At the vdW-DF3-opt2 level, monoclinic BiHgS<sub>2</sub>Cl in P2<sub>1</sub>/m shows a volume of 26 Å³ per atom.

According to r²SCAN, orthorhombic K<sub>3</sub>CrAs<sub>2</sub> in Ibam has a volume of 32 Å³ per atom.

According to r2SCANh, FeO in C2/c has a volume of 10 Å³ per atom. As measured, FeO (R-3m) has a volume of 10.05 Å³/atom (10 K, diffraction).

At the r²SCAN level, hexagonal LiCuBe<sub>5</sub> in P-6m2 shows a volume of 9 Å³ per atom.

At the r²SCAN level, Th4CN3 in Pm-3m shows a volume of 18 Å³ per atom.

According to r²SCAN, filled skutterudite YRu<sub>4</sub>P<sub>12</sub> has a volume of 15 Å³ per atom.

According to r²SCAN, B1 BaO has a volume of 21 Å³ per atom.

According to r²SCAN, HfNbN2 in R-3m has a volume of 11 Å³ per atom.

According to r2SCAN+rVV10, rhombohedral Rb<sub>2</sub>PbCr<sub>2</sub>O<sub>8</sub> in R-3m has a volume of 16 Å³ per atom.

At the r2SCAN+U level, MnF3 in P4/mbm shows a volume of 14 Å³ per atom. Experimentally, MnF3 (C2/c) has a volume of 12.55 Å³/atom (diffraction).

According to PBE, cubic TlF in F-43m has a volume of 29 Å³ per atom. In the lab, TlF (Pma2) shows a volume of 20.52 Å³/atom (diffraction).

At the r2SCAN+U+rVV10 level, MoReCl7 in Cmc21 shows a volume of 28 Å³ per atom.

At the r²SCAN level, Mn2TiBr7 in Cm shows a volume of 29 Å³ per atom.

According to PBE, B4 Os5 Zn1 in No. 187 has a volume of 11 Å³ per atom.

According to r2SCAN+U, monoclinic FeNbO<sub>4</sub> in C2/m has a volume of 11 Å³ per atom. Experimentally, it has a volume of 12.11 Å³/atom (diffraction).

At the r2SCAN+rVV10 level, BiIr2AsS2 in P21 shows a volume of 18 Å³ per atom.

According to r²SCAN, CsZnSb in P63/mmc has a volume of 37 Å³ per atom.

According to r²SCAN, kröhnkite (Na<sub>2</sub>Cu(SO<sub>4</sub>)<sub>2</sub>·2H<sub>2</sub>O) has a volume of 10 Å³ per atom. Experimentally, it has a volume of 10.13 Å³/atom (diffraction).

At the PBE level, layered LiCrO2 in R-3m shows a volume of 9 Å³ per atom. Experimentally, it has a volume of 8.76 Å³/atom (diffraction).

At the r²SCAN level, Na3LiPd2Hg2 in I-42d shows a volume of 19 Å³ per atom.

According to r2SCAN+D4, rhombohedral CdAlCl<sub>4</sub> in R-3 has a volume of 28 Å³ per atom.

At the r2SCAN+rVV10 level, orthorhombic Cu<sub>13</sub>Ti<sub>5</sub>Se<sub>16</sub> in Fmm2 shows a volume of 21 Å³ per atom.

At the r²SCAN level, orthorhombic K<sub>2</sub>Ni<sub>3</sub>S<sub>4</sub> in Fddd shows a volume of 21 Å³ per atom. Experiment gives it a volume of 20.80 Å³/atom (diffraction).

At the r²SCAN level, tetragonal KSrNbTcO<sub>6</sub> in P4/nmm shows a volume of 13 Å³ per atom.

According to r2SCAN+rVV10, Ba2Cu2ZnSe4 in Fddd has a volume of 27 Å³ per atom.

According to PBE, K4TiS4 in P-421c (no spin) has a volume of 31 Å³ per atom.

According to r²SCAN, monoclinic KScW<sub>2</sub>O<sub>8</sub> in C2/m has a volume of 12 Å³ per atom.

According to r²SCAN, orthorhombic WRuB<sub>2</sub> in Pmc2<sub>1</sub> has a volume of 10 Å³ per atom.

At the HSE06 level, orthorhombic BaCoS<sub>2</sub> in Cmcm shows a volume of 24 Å³ per atom. In the lab, BaCoS2 (Cmme) shows a volume of 23.35 Å³/atom (diffraction).

According to r²SCAN, monoclinic RbTiSe<sub>2</sub> in C2/c has a volume of 33 Å³ per atom.

At the r²SCAN level, trigonal LaGdAu<sub>2</sub>Ge<sub>2</sub> in P3m1 shows a volume of 23 Å³ per atom.

At the r2SCAN+D4 level, triclinic N<sub>2</sub>Se<sub>2</sub>S<sub>4</sub>O<sub>4</sub> in P1 shows a volume of 18 Å³ per atom.